formula  symmetry  case  theory  remark  volume per atom [Å^3/atom]  measured
Na2VO3F  Pnma  -  PBE+U  -  14.8  -
In2Al3N5  R3m  -  DFT-PBEsol  -  12.4  -
Ta2WMoS8  Pmm2  -1% isotropic strain within the (010) plane  r2SCAN+D3(BJ)  -  18.4  -
Pt4SiGe3  Pm  -  MACE-MPA-0 (machine-learned potential)  -  16.4  -
YScAl2O6  P-3m1  -  SevenNet-l3i5 (machine-learned potential)  -  11.3  -
Ga7AlSb3As5  Cm  -  WC  -  25.4  -
R8 tin  -  -  PET-OMat-S (machine-learned potential)  -  32.2  Sn (I41/amd): volume 27.06 Å³/atom (298 K, diffraction)
W2S3Se  P3m1  under 4.5 GPa pressure  DFT (LDA)  -  16.5  -
Heusler FeCo2In  Fm-3m  -  DFT-PBE  -  13.4  volume 11.67 Å³/atom (diffraction)
SnGeSSe3  P3m1  -  r2SCAN+D3(BJ)  -  23.8  -
B2 RuAl  Pm-3m  -  MACE-MPA-0 (machine-learned potential)  -  13.6  volume 13.39 Å³/atom (diffraction)
PdAu  R-3m  +1.6% isotropic strain within the (0001) plane  DFT-PBE  -  17.0  -
Cs2SnBr3I3  R3m  -1% isotropic strain within the (11-20) plane  DFT-PBEsol  -  39.2  -
cubic lead titanate  Pm-3m  under 8 GPa pressure  PET-MAD-S 1.6 (machine-learned potential)  -  11.7  PbTiO3 (P4mm) at ambient pressure: volume 12.68 Å³/atom (298 K, diffraction)
Ga4PAs3  P3m1  under 4.5 GPa pressure  PW91  -  21.9  -
bcc tantalum  -  -  rSCAN  -  18.0  volume 18.06 Å³/atom (diffraction)
KMgSb  P4/nmm  -3% isotropic strain within the (001) plane  PET-OMat-S (machine-learned potential)  -  31.4  unstrained KMgSb (P4/nmm): volume 31.65 Å³/atom (diffraction)
PbSrZr2O6  Fm-3m  -  MACE-MPA-0 (machine-learned potential)  -  14.8  -
FeB-type YNi  -  -  DFT-PBEsol  -  19.3  volume 20.34 Å³/atom (diffraction)
Bi3As5  R3m  at 1 GPa  DFT (r2SCAN)  -  26.8  -
PbBr2  Cmce  -  rev-vdW-DF2  doubtful: a label or description may not fit the structure that was computed  36.2  PbBr2 (Pnma): volume 30.32 Å³/atom (diffraction)
WMoPtSi3  Amm2  -  MACE-MPA-0 (machine-learned potential)  -  14.3  -
SnSiS4  C2  -  DFT (LDA)  -  25.0  -
In5PAs4  R3m  -  GFN1-xTB (tight binding)  -  27.8  -
HfOs  Pm-3m  -  rSCAN  -  17.1  volume 16.99 Å³/atom (diffraction)
CoCuAl  F-43m  +0.5% biaxial strain in the (111) plane  DFT-PBE  -  14.2  -
MgZn3O4  Cc  -  rigid-ion Morse (force field)  -  11.7  -
Hf2WMo3N6  P3m1  -  PET-MAD-S 1.6 (machine-learned potential)  -  10.6  -
CsFe2O3  C2/m  -  PBE+U  -  18.9  -
FeCo2Te4  C2/m  -  r2SCAN+rVV10  doubtful  20.3  -
rutile tin dioxide  P4_2/mnm  under 4 GPa pressure  DFT-PBEsol  doubtful  12.0  SnO2 (P42/mnm) at ambient pressure: volume 11.97 Å³/atom (diffraction)
Ni3Sb  Pm-3m  -  DFT-PBEsol  -  12.5  Ni3Sb (Pmmn): volume 13.02 Å³/atom (diffraction)